Calculated properties

PBEsol run on B2 PtAl (Pm-3m), (110) surface, 8.6 Å film finished: computed band gap = 0.00 eV [lab value: bulk PtAl (cubic chiral B20 (FeSi type), P213): band gap 0 eV (metallic, no gap)]